According to r²SCAN, CuNiRh (space group P4mm, tetragonal) has a net magnetic moment μ of 0.5 μB/atom.
According to HISS, InPS₃Se (space group P1, triclinic) (+1.5% uniaxial strain parallel to [001]) has a computed smallest direct gap of 3.759 eV.
According to r²SCAN, AgCl₄Cu₃ (space group I4̄2m, tetragonal) ((001) plane strained biaxially by -1.6%) has an average volume per atom of 21 Å³ per atom.
At the PET-OMat-S (machine-learned potential) level, NaBC (space group P-6m2) shows a ΔH_f of -0.1 eV/atom.
According to PBEsol, D03 Fe3Ga (space group Fm-3m) (at 6 GPa) has a net magnetic moment μ of 1.5 μB/atom.
According to PET-OMat-S (machine-learned potential), AlGa₂In₂P₅ (space group I4̄m2, tetragonal) has an average volume per atom of 23 Å³ per atom.
At the r²SCAN level, SrI2 (space group P-62m) shows a frequency of the lowest Γ-point optical mode (negative values denote imaginary frequencies) of 17.50 cm^-1, a direction-averaged optical dielectric constant of 4.155, a static refractive index n(0) averaged over directions of 2.038 and an optical birefringence (extraordinary minus ordinary) of -0.020. Measurements on SrI2 (Pbca) find a refractive index of 2.05 (at 435 nm, Eu-doped scintillator, at emission maximum).
At the HSE06 level, Al₄GaInPd₄ (space group C2/m, monoclinic) (-3% uniaxial strain parallel to [001]) shows a computed band gap E_g of 0.0 eV.
At the MACE-MPA-0 (machine-learned potential) level, NaIrS2 (space group R-3m) (remark: without LO-TO splitting) shows a highest-frequency Γ mode without LO–TO splitting of 339 cm^-1.
At the HSE06+D3(BJ) level, HfSe₂SnTe₂ (space group P3̄m1, trigonal) shows a bulk modulus B of 40 GPa.
At the PET-OMat-S (machine-learned potential) level, HP-Bi2O3 (space group P31c) (+0.8% biaxial strain in the (0001) plane) shows an average volume per atom of 17 Å³ per atom. Experimentally, unstrained Bi2O3 (P-421c) has a volume of 16.88 Å³/atom (diffraction).
At the PBEsol+U level, CuBSSe (space group Cc) shows a speed of sound (shear waves, polycrystal) of 3.328 km/s and a θ_D from elastic constants of 444.2 K.
According to PET-MAD-S 1.6 (machine-learned potential), Al₂AsGaInSb₃ (space group Pm, monoclinic) has a longitudinal sound speed in the polycrystalline material of 4.249 km/s, a speed of sound (shear waves, polycrystal) of 2.354 km/s and a θ_D from elastic constants of 254.4 K.
At the r²SCAN level, GeMoSi (space group C2/c, monoclinic) shows an average volume per atom of 14 Å³ per atom.
At the PBEsol level, HfNb₅Pd₂ (space group Immm, orthorhombic) ((100) plane strained biaxially by -2%) shows a computed band gap E_g of 0.0 eV.
At the HSE06 level, BaBi₂Se₄ (space group R3̄m, rhombohedral) (same cell size and shape as BaBi₂S₄) shows a computed band gap E_g of 1.0 eV.
According to r2SCAN+D3(BJ), Al₅P₄Sb (space group Imm2, orthorhombic) (remark: doubtful: it includes the strain energy of another functional's geometry) has a ΔH_f of -0.6 eV/atom.
According to PBEsol, SnSi4C5 (space group Imm2) (remark: doubtful) has a static relative permittivity of 11.
At the r2SCAN+D3(BJ) level, BaPtSO6 (space group P312) shows a ΔH_f of -1.5 eV/atom.
At the PET-OMAD-S (machine-learned potential) level, BiCa₂Mg₂P₂SbSr₂ (space group Cm, monoclinic) (remark: without LO-TO splitting) shows a highest-frequency Γ mode without LO–TO splitting of 310 cm^-1.
At the LDA level, MoP (space group P-6m2) shows an average volume per atom of 14 Å³ per atom. As measured, it has a volume of 14.35 Å³/atom (diffraction).
At the r2SCAN+SOC level, Cu₂HfRh₄Zr₅ (space group I4mm, tetragonal) (+4.5% biaxial (110) strain at constant perpendicular cell length) shows an electronic DOS in a window of about ±0.4 eV centered on the Fermi energy of 0.870 states/eV per atom, a strain-induced change in total energy of 65.28 meV per atom and an average in-plane stress (tensile positive) of 12.06 GPa.
At the r2SCAN+rVV10 level, AsBiSeTe₂ (space group R3̄m, rhombohedral) shows a D_calc of 6.927 g cm⁻³, an average nearest-neighbor distance ⟨d_NN⟩ of 2.917 angstrom, a unit-cell parameter a of 4.131 angstrom, a unit-cell parameter c of 60.16 angstrom and a ⟨d⟩ from the As site to its 6 NNs of 2.859 angstrom.
At the r2SCAN+D3(BJ)-ATM level, Al₂In₂N₃P (space group Cm, monoclinic) shows an average volume per atom of 15 Å³ per atom.
At the r²SCAN level, ScO2 (space group Immm) shows a computed smallest direct gap of 3.847 eV.
According to r²SCAN, La10CuAu (space group I4/mmm) has an electronic DOS in a window of about ±0.4 eV centered on the Fermi energy of 1.367 states/eV per atom.
According to HSE06, Cu₂Lu₂STe₃ (space group C2, monoclinic) has a computed smallest direct gap of 1.269 eV.
According to optB86b-vdW, AsCoO₄ (space group C2/m, monoclinic) has a computed smallest direct gap of 1.241 eV.
At the r²SCAN level, FeHfNb (space group Imma, orthorhombic) (same cell size and shape as TaNbFe) shows an electronic DOS in a window of about ±0.2 eV centered on the Fermi energy of 0.740 states/eV per atom.
According to G0W0+BSE, Ba2AlNbO6 (space group Fm-3m) has a ground-state direct-exciton binding energy of 0.990 eV and a refractive index n at 589 nm with electron-hole interaction of 2.119.
At the SevenNet-0+D3(BJ) (machine-learned potential) level, ScNbO4 (space group F-43m) shows a ΔH_f of -2.8 eV/atom.
According to r²SCAN, Ba6Sr2CaZn3 (space group Cmm2) has a D_calc of 3.762 g cm⁻³, an average nearest-neighbor distance ⟨d_NN⟩ of 3.535 angstrom, a unit-cell parameter a of 5.733 angstrom, a unit cell dimension b of 17.24 angstrom, a unit-cell parameter c of 11.04 angstrom and an average distance from Sr to its 4 nearest neighbors of 3.357 angstrom.